Computed values

In the lab, AlF3 (R-3c) shows a volume of 10.92 Å³/atom (diffraction).
Task: estimate the optB88-vdW result for α-AlF3 (R-3c).
Answer: average volume per atom 10.7 Å³/atom

Task: estimate the LDA result for the cerium yttrium cobalt silicide CeYCo4Si4 (C2/m, #12).
Answer: average volume per atom 14.2 Å³/atom

Q: What does PET-OMat-S+D3(BJ) (machine-learned potential) give for MoS2Se2W (P3m1, #156) (ε_biax = -0.5% in the (0001) plane)?
A: The average volume per atom is 18.5 Å³/atom.

Q: What does MACE-MPA-0 (machine-learned potential) give for Nb6CN2 (P-31m) (P-31m order with 67% unlike pairs)?
A: The average volume per atom is 13.9 Å³/atom.

Task: estimate the GGA-PBE result for GeO6Si2 (C222, #21) (ε_biax = -2% in the (001) plane).
Answer: average volume per atom 14.6 Å³/atom

When ZrO2 (P21/c) is measured, the volume is 11.88 Å³/atom (diffraction).
Q: What does SevenNet-0 (machine-learned potential) give for anatase-type zirconia (I41/amd, #141)?
A: The average volume per atom is 14.9 Å³/atom.

Task: estimate the PET-OMat-S+D3(BJ) (machine-learned potential) result for AgSTeY (Pmm2, #25) (ε_biax = +2% in the (001) plane).
Answer: average volume per atom 25.0 Å³/atom

Task: estimate the LDA result for SnSi7 (P-43m).
Answer: average volume per atom 21.4 Å³/atom